formula  space group  case  method  remark  result  experiment
Cu₂InGaO₄  P-6m2  -  r2SCAN  -  calculated lowest direct band-gap energy E_dir 1.415 eV  -
TiMo₂  Cmmm  at the lattice parameters of TiNb₂  PBEsol  -  calculated band gap E_g 0.00 eV  -
Li₂Cd₂PBi  R3m  -  SevenNet-l3i5 (machine-learned potential)  without LO-TO splitting  highest Γ-point phonon frequency 304 cm^-1  -
HfPtCu₂  P4/mmm  -  PBEsol  without LO-TO splitting  highest Γ-point phonon frequency 190 cm^-1  -
strontium thioaluminate (SrAl₂S₄)  I422  -  mTASK  -  electron effective mass 0.57 mₑ  -
KLiTa₂O₆  Pmm2  -  Hartree-Fock  -  calculated lowest direct band-gap energy E_dir 12.04 eV  -
rock-salt YN  Fm-3m  +1.5% biaxial strain in the (001) plane, other dimensions held  PBEsol  -  E(ε) − E(0) 8.212 meV/atom; average in-plane normal stress (+ tensile, − compressive) 5.867 GPa  -
hcp calcium  P6₃/mmc  -  PBEsol  -  C33 40.94 GPa; C44 8.23 GPa; ω_max(Γ) of the simulation cell 159.8 cm^-1; polycrystalline longitudinal sound velocity 4.296 km/s; S-wave velocity of the polycrystalline material 2.353 km/s; elastic Debye temperature θ_D 226.9 K  Ca (Fm-3m): transverse speed of sound = 2.49 km/s; Ca (fcc (A1), Fm-3m): longitudinal speed of sound = 4180 m/s (348 K); Ca (phase not stated): Debye temperature = 230 K (representative value)